Al3B5N8 (space group Pmm2), P = 2 GPa by rev-vdW-DF2 → lattice constant a 5.435 Å, b 6.235 Å, unit-cell parameter c 4.813 Å, D_calc 2.515 g/cc, nearest-neighbor distance averaged over all atoms 1.511 Å, minimum first-shell coordination distance d_min of B 1.387 Å
O2Si (space group P6222) by PBEsol → lattice constant a 5.086 Å, unit-cell parameter c 5.566 Å, D_calc 2.400 g/cc, nearest-neighbor distance averaged over all atoms 1.617 Å [observed: a = 4.999, c = 5.457 Å (β-quartz (high temperature), high-temperature phase), density = 2.53 g/cm³ (β-quartz, high-temperature phase)]
hcp Ag, hcp (A3) input geometry by LDA → lattice constant a 2.834 Å, unit-cell parameter c 4.630 Å, D_calc 11.12 g/cc, nearest-neighbor distance averaged over all atoms 2.834 Å, shortest distance between silver and a neighbouring atom 2.834 Å [observed: a = 2.93, c = 4.79 Å (diffraction); Ag (Fm-3m): density = 10490 kg/m³ (>99% pure)]
cubic perovskite YAlO3 (space group Pm-3m) by r2SCAN → lattice constant a 3.681 Å, D_calc 5.456 g/cc, nearest-neighbor distance averaged over all atoms 1.993 Å, minimum first-shell coordination distance d_min of Y 2.603 Å, distance from Y to its farthest first-shell neighbor 2.603 Å [observed: YAlO3 (orthorhombic, Pnma): density = 5.35 g/cm³ (single crystal, undoped)]
ordered Hf0.5Zr0.5C (space group R-3m) by PBEsol → lattice constant a 3.281 Å, unit-cell parameter c 32.15 Å, D_calc 9.768 g/cc, nearest-neighbor distance averaged over all atoms 2.316 Å
β-NaFeO2-type GaLiS2 by PBEsol → lattice constant a 6.545 Å, b 7.894 Å, unit-cell parameter c 6.245 Å, D_calc 2.898 g/cc, nearest-neighbor distance averaged over all atoms 2.321 Å [observed: a = 6.519, b = 7.872, c = 6.238 Å (diffraction, on the paper's own axes), density = 2.94 g/cm³ (calculated X-ray density)]
ordered Mg0.5Cd0.25Zn0.25Se (space group P4/mmm), (110) biaxial strain, ε = -0.75% by r2SCAN → lattice constant a 5.496 Å, unit-cell parameter c 5.469 Å, D_calc 5.452 g/cc, nearest-neighbor distance averaged over all atoms 2.734 Å, minimum first-shell coordination distance d_min of Se 2.734 Å, distance from Se to its farthest first-shell neighbor 2.748 Å
hexagonal NiSe (space group P63/mmc), (0001) biaxial strain, ε = -1% by PBEsol → lattice constant a 3.616 Å, unit-cell parameter c 5.159 Å, D_calc 7.827 g/cc, nearest-neighbor distance averaged over all atoms 2.454 Å, minimum first-shell coordination distance d_min of Se 2.454 Å, distance from Se to its farthest first-shell neighbor 2.454 Å [observed: unstrained NiSe (NiAs type, P63/mmc): a = 3.67 Å; unstrained NiSe (hexagonal, P63/mmc): density = 7.2 g/cm³ (298 K)]